First-principles data

TiMo3Fe8 (space group P3m1) | WC | density of states within about 0.4 eV of the Fermi level 1.385 states/eV per atom
MoS$_{8}$TaW$_{2}$ (space group P$\bar{6}$m2, No. 187), (0001) in-plane biaxial strain of +1%, no out-of-plane cell relaxation | GFN1-xTB (tight binding) | density of states within about 0.4 eV of the Fermi level 0.242 states/eV per atom | energy relative to the unstrained cell 2.354 meV/atom | mean in-plane stress, positive in tension 2.119 GPa
Li4NiF7 (space group F-43m) | r2SCAN meta-GGA (remark: doubtful) | density of states within about 0.4 eV of the Fermi level 0.399 states/eV per atom | spin polarisation near the Fermi level -30.52 %
HfNb7C2N6 (space group Pmm2) | DFT (PBE) | density of states within about 0.4 eV of the Fermi level 0.441 states/eV per atom
MoO$_{9}$Re$_{2}$ (space group P4/mmm, No. 123) | DFT-LDA | density of states within about 0.4 eV of the Fermi level 0.176 states/eV per atom
Mo$_{2}$Si$_{10}$W$_{3}$ (space group Fmmm, No. 69), strained +3.6% in shear between [100] and [001] | r2SCAN meta-GGA | density of states within about 0.4 eV of the Fermi level 0.106 states/eV per atom | energy relative to the unstrained cell 8.623 meV/atom | shear stress 5.762 GPa
Nb$_{4}$NiSi (space group P4/mcc, No. 124) | DFT (PBE) | density of states within about 0.4 eV of the Fermi level 0.895 states/eV per atom
goethite (FeHO$_{2}$), (001) in-plane biaxial strain of +1.5%, no out-of-plane cell relaxation | DFT (PBE) (remark: not the ground state; doubtful) | density of states within about 0.4 eV of the Fermi level 0.658 states/eV per atom | spin polarisation near the Fermi level -18.97 % | energy relative to the unstrained cell 1.205 meV/atom
V2RuCoSi2 (space group Pmn21) | r2SCAN meta-GGA | density of states within about 0.4 eV of the Fermi level 0.769 states/eV per atom
HfTiSbP (space group P-6m2), P3m1 order with 5% unlike pairs | r2SCAN meta-GGA | density of states within about 0.4 eV of the Fermi level 0.345 states/eV per atom | energy relative to the P63mc order 7.785 meV/atom
Au$_{2}$In$_{6}$Sn (space group P$\bar{3}$m1, No. 164), 33% unlike-species pairs, P3m1 ordering | r2SCAN meta-GGA (remark: doubtful) | density of states within about 0.4 eV of the Fermi level 0.321 states/eV per atom
Co$_{2}$NiRuSi$_{8}$ (space group Cm, No. 8), strained +6.75% in shear between [001] and [010] | DFT-LDA | density of states within about 0.4 eV of the Fermi level 0.358 states/eV per atom
WS3 (space group P6/mmm), at 6 GPa | DFT (PBEsol) | density of states within about 0.4 eV of the Fermi level 0.529 states/eV per atom
CoSi$_{8}$Ti$_{3}$ (space group Pm$\bar{3}$m, No. 221) | DFT (PBE) | density of states within about 0.4 eV of the Fermi level 0.660 states/eV per atom
C14 Laves phase TiFe2 (space group P63/mmc), +1.2% uniaxial strain along [0001] | DFT (PBE) (remark: doubtful) | density of states within about 0.4 eV of the Fermi level 1.139 states/eV per atom | spin polarisation near the Fermi level -8.24 % | largest spin moment on one atom 1.683 μB | energy relative to the unstrained cell 1.401 meV/atom | uniaxial stress, positive in tension 3.144 GPa [measured: TiFe2 (P63/mmc): ordered moment 1.4 μB (for Fe, the largest, on the 6h site, at 4 K)]
B2NP (space group P3m1), at 6 GPa | PBE+D3(BJ) | density of states within about 0.4 eV of the Fermi level 0.217 states/eV per atom
AgCr$_{3}$N (space group P$\bar{4}$m2, No. 115) | DFT-LDA | density of states within about 0.4 eV of the Fermi level 0.823 states/eV per atom | largest spin moment on one atom 2.529 μB
C$_{4}$Ta$_{3}$W (space group C2/c, No. 15) | r2SCAN+rVV10 | density of states within about 0.4 eV of the Fermi level 0.297 states/eV per atom
BrMnP (space group Pca2$_{1}$, No. 29), without spin polarization | DFT (PBEsol) (remark: doubtful) | density of states within about 0.4 eV of the Fermi level 1.246 states/eV per atom
N$_{6}$Nb$_{3}$TaTi$_{2}$ (space group Cm, No. 8), (100) in-plane biaxial strain of +2.4%, no out-of-plane cell relaxation | DFT (PBE) (remark: doubtful: the average over energy may be far from the value at the Fermi level itself, and can even change the other way) | density of states within about 0.4 eV of the Fermi level 0.458 states/eV per atom
InNaO (space group P4/mmm, No. 123) | DFT (PBEsol) | density of states within about 0.4 eV of the Fermi level 0.230 states/eV per atom
Al$_{4}$Ga$_{2}$NSb$_{5}$ (space group P3m1, No. 156) | LAK | density of states within about 0.4 eV of the Fermi level 0.112 states/eV per atom
Ag$_{2}$Cu$_{3}$Ni$_{3}$Pd$_{4}$ (space group P3m1, No. 156) | vdW-DF-C09 (remark: doubtful) | density of states within about 0.4 eV of the Fermi level 0.888 states/eV per atom | spin polarisation near the Fermi level -55.58 %
Al$_{2}$FeLa$_{3}$O$_{9}$ (space group P4/mmm, No. 123) | DFT (PBEsol) | density of states within about 0.4 eV of the Fermi level 0.186 states/eV per atom | spin polarisation near the Fermi level -58.66 %
NbS$_{7}$SeW$_{3}$ (space group Cm, No. 8), under uniaxial strain of -1% in the [100] direction | vdW-DF2 | density of states within about 0.4 eV of the Fermi level 0.235 states/eV per atom
Ir$_{4}$Mo$_{2}$NbSi$_{4}$Ta (space group Pm, No. 6), (001) in-plane biaxial strain of -2.4%, no out-of-plane cell relaxation | DFT (PBEsol) | density of states within about 0.4 eV of the Fermi level 0.516 states/eV per atom | spin polarisation near the Fermi level 0.43 % | largest spin moment on one atom 0.135 μB | mean in-plane stress, positive in tension -16.73 GPa
CuO, sheet, on the lattice of SnO | MS2 | density of states within about 0.4 eV of the Fermi level 0.420 states/eV per atom
Ag$_{2}$Co$_{3}$Cu (space group P3m1, No. 156) | WC | density of states within about 0.4 eV of the Fermi level 0.825 states/eV per atom | spin polarisation near the Fermi level -57.96 % | largest spin moment on one atom 1.749 μB
C$_{2}$MoSi (space group Pm, No. 6), 50% unlike-species pairs, Pm ordering | r2SCAN meta-GGA | density of states within about 0.4 eV of the Fermi level 0.441 states/eV per atom | energy relative to the R3m order -0.002 meV/atom
Mo$_{2}$Ni$_{9}$Ti (space group R3m, No. 160), uniaxially strained by +1% along [0001], zero transverse strain | DFT (PBE) | density of states within about 0.4 eV of the Fermi level 0.858 states/eV per atom
C$_{6}$GeSi$_{7}$ (space group R3m, No. 160), under an applied pressure of 4 GPa | DFT-LDA (remark: doubtful: the k-mesh, or the interpolation on it, may be too coarse) | density of states within about 0.4 eV of the Fermi level 0.131 states/eV per atom
HfO$_{8}$Ti$_{2}$W (space group C222, No. 21) | DFT-LDA | density of states within about 0.4 eV of the Fermi level 0.539 states/eV per atom | spin polarisation near the Fermi level 28.70 % | largest spin moment on one atom 0.255 μB